Simulation summary

* Ga7AlP3As5 in Cm, +1.5% uniaxial strain along [001]: PET-OMAD-S (machine-learned potential) cell volume per atom 21.9 A^3/atom
* Ga₄N₃P in P-6m2: PBE+D3(BJ) cell volume per atom 17.6 A^3/atom
* Na₂SeO₄ in Fddd, under uniaxial strain of +0.8% in the [001] direction: PET-OMat-S (machine-learned potential) cell volume per atom 14.7 A^3/atom; vs measured: unstrained Na2SeO4 (Fddd): volume = 13.94 Å³/atom (diffraction)
* Ti₂BiAlO₆ in P4/mmm: r2SCAN cell volume per atom 11.9 A^3/atom